First-principles data

Within MS2, a sheet of TaMo2S4TeSe (remark: doubtful) is found to have a work function Φ of 5.21 eV.
Within GGA-PBE, an ultrathin sheet of Se4 V1 W1 (on the lattice of MoWSe4) is found to have a magnetic moment of 0.09 Bohr magnetons per atom.
Within MEAM (force field), MnFeCoNi5 [Pmm2] (+3.6% biaxial strain in the (001) plane, other dimensions held) is found to have a strain energy of 33.49 meV/atom and an average in-plane stress (σ$_{xx}$ + σ$_{yy}$)/2 (tensile > 0) of 12.11 GPa.
rhombohedral Al1 Co1 [R$\bar{3}$m] was studied in rev-vdW-DF2, where its average DOS within approximately ±0.2 eV of the Fermi level equals 0.890 states/eV per atom, its average Fermi velocity equals 3.534 10⁵ m/s, its spin polarization around the Fermi energy equals -23.48 %, its maximum atom-resolved spin moment equals 0.617 μ_B and its relative total energy (Cm phase taken as zero) equals 132.4 meV/atom.
Within r2SCAN meta-GGA, SnTi2O6 [C222] is found to have an effective mass of electrons of 1.56 m0.
MgZn5O6 [Cm] was studied in GGA-PBE, where its orientationally averaged effective hole mass (harmonic average) equals 0.578 m0.
Within GGA-PBE, rock salt CsCl [Fm$\bar{3}$m] (-0.5% uniaxial strain along [111]) is found to have a strain energy of 0.047 meV/atom and a tension-positive uniaxial stress of -0.066 GPa.
Sn2GeSi [P-4m2] was studied in LAK (remark: doubtful: the gap is so narrow that the bands may be inverted), where its effective mass of electrons equals 0.02 m0.
paratellurite (TeO$_2$) (-3% biaxial strain in the (100) plane) was studied in GGA-PBEsol, where its atomic volume equals 14.0 Å³/atom. As measured, unstrained TeO2 (P41212) has a volume of 14.70 Å³/atom (diffraction).
K5SnAs3 [P21/c] (-0.5% biaxial strain in the (001) plane) was studied in GGA-PBEsol, where its cell length a equals 9.161 Å, its b lattice parameter equals 8.216 Å, its c-axis length equals 17.75 Å, its volumetric mass density equals 3.116 g/cc, its mean nearest-neighbour distance equals 3.017 Å and its minimum first-shell distance around As equals 2.633 Å. Experimentally, K5SnAs3 (P21/c) has a = 9.219 Å (single crystal, 293 K, single-crystal X-ray diffraction, on the paper's own axes).
Within DFT-LDA, cubic Ba1 Bi1 O3 [Pm$\bar{3}$m] (remark: doubtful: it includes the strain energy of another functional's geometry) is found to have a relative total energy (C2/m phase taken as zero) of 35.17 meV/atom.
Within GGA-PBEsol, SiSn [Pm-3m] (remark: doubtful: it includes the strain energy of another functional's geometry) is found to have a formation enthalpy of 0.38 eV atom⁻¹.